Computed values

* Nb3Se (space group Pm-3n): HSE06 hybrid DFT volume 16.6 A^3/atom
* orthorhombic Ti6Cd2Cu (space group Fmmm, no. 69), uniaxial strain ∥ [010]: +2.25%, transverse dimensions constant: r2SCAN meta-GGA (remark: without LO-TO splitting) top zone-centre optical mode 277 1/cm
* monoclinic Zr2AlC (space group C2/m, no. 12): r2SCAN meta-GGA density of states within about 0.4 eV of the Fermi energy 0.357 states/eV per atom, maximum zone-centre vibrational frequency of the computational cell 583.9 1/cm
* trigonal MgCd2Zn3O6 (space group P3m1, no. 156): B3LYP theoretical VBM–CBM gap 1.78 eV
* monoclinic SbSAt (space group P2_1/m, no. 11): HSE03 theoretical VBM–CBM gap 1.55 eV
* rhombohedral Zn3Sn2S3Se2 (space group R3m, no. 160), pressure: 2 GPa: GGA-PBEsol a-axis lattice constant 3.766 Å, lattice parameter c 47.08 Å, theoretical density 5.923 g/cm^3, average nearest-neighbor distance 2.593 Å, mean distance d_avg of the 6 nearest atoms from the Zn site 2.579 Å
* rhombohedral CdAl2S4 (cadmium aluminum sulfide) (space group R-3m, no. 166): r2SCAN+D3(BJ) volume 21.3 A^3/atom; vs experiment: CdAl2S4 (I-4): volume 22.82 Å³/atom (diffraction)
* Ag2Ga2Te3S (space group C2): MS-PBEl direction-averaged hole mass mh (harmonic mean) 0.179 mₑ
* monoclinic Na5HBr3F (space group Cm, no. 8): GGA-PBEsol Debye temperature (elastic) 212.1 K
* cubic perovskite rubidium trifluorozincate: r2SCAN meta-GGA (remark: without LO-TO splitting) top zone-centre optical mode 375 1/cm
* Pb2SnSSe2 (space group P-3m1), +1% biaxial strain in the (10-10) plane: r2SCAN meta-GGA volume 28.1 A^3/atom
* cubic MnIrCoGe (space group F-43m, no. 216), pressure: 9 GPa: r2SCAN-L theoretical VBM–CBM gap 0.00 eV